Simulation summary

When trigonal Cs1 N12 O6 Ti15 (space group #162) is calculated with r²SCAN, the area-weighted mean surface energy from the Wulff construction is 0.63 J/m^2, the Wulff area ratio A_{hkl}/A_total for the dominant form is 65 %, the degree of flatness of the equilibrium particle shape is 3.85, the elongation of the Wulff shape is 1, the particle sphericity from the Wulff construction is 0.66 and the formation energy of a 5 nm nanoparticle is -2.195 eV atom⁻¹. We ran r²SCAN on rhombohedral C2 In1 Sb1 Zr3 (space group #160) and found that its crystal density is 7.12 g/cm³, its decomposition energy (negative if stable) is 72 meV atom⁻¹, its cohesive energy is 6.09 eV atom⁻¹ and its density of states at the Fermi level is 0.32 per eV per atom. We ran r²SCAN on the (0001) facet of rhombohedral K8 S7 W3 (space group #148) and found that its specific surface energy is 0.15 J/m^2. We ran r2SCAN with spin-orbit coupling on cubic Ac2 O7 Pb2 (space group #227) and found that its Rashba character of the spin texture around the conduction band minimum in r²SCAN is 0.00 % and its r2SCAN VBM valley splitting is 0.000 meV. When β-beryllium nitride is calculated with HSE, the calculated bandgap energy is 4.64 eV. Experimentally, Be3N2 (Ia-3) has a band gap of 3.8 eV (film, ellipsometry). We ran r2SCAN+rVV10 on tetragonal Cl4 Ru1 Sc3 (space group #87) (remark: the magnetic order is undecided) and found that its magnetization M is 0.00 μB/atom. We ran G0W0 with spin-orbit coupling on cubic pyrochlore yttrium pyrogermanate and found that its calculated bandgap energy is 5.84 eV. When the (10-1) facet of monoclinic Ac2 Hf1 Mg1 Te6 (space group #14) is calculated with r2SCAN+rVV10, the ionization potential is 4.80 eV. We ran GGA-PBEsol on trigonal Ag1 B6 Bi1 Hf4 (space group #156) and found that its bulk elastic modulus is 159 GPa. When monoclinic As1 Ir2 S2 Sb1 (space group #4) is calculated with HSE, the calculated bandgap energy is 1.79 eV. When monoclinic Ge1 Sc4 Te4 (space group #12) is calculated with r2SCAN+rVV10, the enthalpy of formation is -1.34 eV atom⁻¹. We ran r²SCAN on triclinic B1 Co47 Fe1 Si23 (space group #1) and found that its average volume per atom is 10.4 Å3/atom. When He at an interstitial site in monoclinic Hf3 N5 Sc1 (space group #8) is calculated with r²SCAN (remark: in a cell of 18 atoms), the E_b of one added He atom is -0.73 eV and the relaxation volume of one He interstitial is 1.7 Å3. We ran r²SCAN on the (110) facet of C15 CuBe2 (slab: large) and found that its meta-GGA (r2SCAN) adsorption energy for *Cl is -1.86 eV, its r2SCAN-calculated adsorption energy E_ads for OH is -1.72 eV and its r2SCAN adsorption energy of Cl relative to that of OH is -0.14 eV. We ran G0W0 from r2SCAN (with r2SCAN's spin-orbit coupling added) on NaNbN2 (space group P2/c) and found that its calculated G0W0+SOC direct band gap is 2.68 eV and its calculated ΔE_g (direct minus fundamental, SOC-corrected G0W0) is 0.40 eV. We ran r²SCAN on TmLu3Al8 (space group Pmmm) and found that its enthalpy of formation is -0.51 eV atom⁻¹. We ran r2SCAN+U on the (010) surface of Cu3TiO4 (space group P-1) (on: cation) and found that its E_ads (CO, metal/metalloid ion site) is -0.84 eV, its E_ads (H2O, metal/metalloid ion site) is -0.90 eV and its adsorption energy difference (CO minus H2O) at a metal or metalloid cation site is 0.06 eV. When the (13-2) facet of monoclinic Hf4 K1 N9 Nb2 (space group #5) is calculated with r²SCAN, the specific surface energy is 1.33 J/m^2. When rhombohedral Cs1 Nd1 Se1 Te1 (space group #160) is calculated with r²SCAN (remark: 4f moments left out), the magnetization M is 0.00 μB/atom. When monoclinic B1 H1 P1 (space group #8) is calculated with HSEsol, the enthalpy of formation is -0.31 eV atom⁻¹. We ran r²SCAN on tetragonal Ba2 Cl2 Cs1 H5 Na2 (space group #139) and found that its modulus of rigidity (G) is 17 GPa and its Young's modulus of elasticity is 43 GPa. When monoclinic Al1 Ge1 In1 O6 Ti1 (space group #5) is calculated with r²SCAN, the modulus of rigidity (G) is 16 GPa and the Young's modulus of elasticity is 37 GPa. When Ge2SeS (space group P21/m) is calculated with optB86b-vdW, the crystal density is 4.83 g/cm³ and the decomposition energy (negative if stable) is 9 meV atom⁻¹. When rhombohedral Ac2 Fe1 Ga1 O6 (space group #155) is calculated with r²SCAN, the crystal density is 8.98 g/cm³, the decomposition energy (negative if stable) is 6 meV atom⁻¹ and the cohesive energy is 6.03 eV atom⁻¹. We ran r2SCAN+rVV10 on orthorhombic Ca1 Cd6 Mg2 (space group #71) and found that its elongation of the Wulff shape is 1, its degree of flatness of the equilibrium particle shape is 1.37, its Wulff area ratio A_{hkl}/A_total for the dominant form is 40 %, its area-weighted mean surface energy from the Wulff construction is 0.85 J/m^2, its formation energy of a 5 nm nanoparticle is -0.007 eV atom⁻¹ and its particle sphericity from the Wulff construction is 0.94. We ran r²SCAN on Pd2Th5O12 (space group Cmmm) and found that its bulk elastic modulus is 195 GPa. When orthorhombic Ge2 Ni3 (space group #63) is calculated with r²SCAN, the average volume per atom is 12.2 Å3/atom. When Cu2MgGeO4 (space group C2/m) is calculated with HSE, the calculated bandgap energy is 2.18 eV. When chalcopyrite zinc silicon phosphide (space group #122) is calculated with HSE, the calculated E_g^dir is 1.98 eV. When it is measured, the smallest direct gap is 2.96 eV (300 K, electroreflectance). When Tl3AsO4 (space group Pmn21) is calculated with HSE, the magnetization M is 0.00 μB/atom. When cubic As8 Rh9 (space group #225) is calculated with r2SCAN+rVV10, the average volume per atom is 18.3 Å3/atom. We ran r²SCAN on K3Sc3PoSe5 (space group Cm) and found that its average volume per atom is 27.5 Å3/atom.